DFT results

Experimentally, Ga0.75Al0.25As (alloy, F-43m) has a band gap of 1.81 eV (film, 300 K, direct, reflectivity). Within PBE, ordered Ga₀.₇₅Al₀.₂₅As [Cm] (biaxially strained by +0.5% in the (001) plane) is found to have a calculated band-gap energy of 0.74 eV.
When unstrained La3Al (Pm-3m) is measured, the band gap is 0 eV (a metal, no gap). Within PBEsol, La₃Al [Pm3̄m] (same cell size and shape as La₃Zn) is found to have a calculated band-gap energy of 0.00 eV.
SrFe₂HfO₆ [R3] was studied in r2SCANh, where its calculated band-gap energy equals 3.04 eV.
Within mBJ, Ge₂N₂O [Cmc2₁] ((001) in-plane biaxial strain of +3%, no out-of-plane cell relaxation) is found to have a calculated band-gap energy of 3.47 eV.
CoSi2 [Cmce] was studied in r2SCAN, where its calculated band-gap energy equals 0.00 eV.
antifluorite lithium selenide (biaxially strained by +0.5% in the (110) plane) was studied in GW (G0W0 from PBE), where its calculated band-gap energy equals 4.51 eV.
Within r2SCAN, CaMg₄Y [P6̄m2] (biaxially strained by -1.6% in the (0001) plane) is found to have a calculated band-gap energy of 0.00 eV.
Measurements on LiNbO3 (R3c) find a band gap of 4.0 eV (approximate value). paraelectric lithium niobate was studied in PBE+rVV10L, where its calculated band-gap energy equals 2.57 eV.
Within revTPSS, TaIrAl2 [I-4m2] (+2.4% uniaxial strain along [110]) is found to have a calculated band-gap energy of 0.00 eV.
Within PBE, monoclinic BaBiO3 [C2/m] (remark: doubtful: the gap is so narrow that the bands may be crossed or inverted) is found to have a calculated band-gap energy of 0.04 eV.
M-type lutetium tantalate was studied in HSE06@PBE, where its calculated band-gap energy equals 5.95 eV.
Ga₂B₂N₃As [Pmm2] was studied in rev-vdW-DF2, where its calculated band-gap energy equals 1.20 eV.
SrHF (strontium hydride fluoride) [F4̄3m] was studied in AM05, where its calculated band-gap energy equals 4.53 eV.
ordered PtS₀.₇₅Se₀.₇₅Te₀.₅ [Pm] was studied in LAK, where its calculated band-gap energy equals 0.00 eV.
Within LDA, MgY₄ScRh₂ [R3̄m] is found to have a calculated band-gap energy of 0.00 eV.
half-Heusler ScPtSb was studied in HSE06, where its calculated band-gap energy equals 0.92 eV.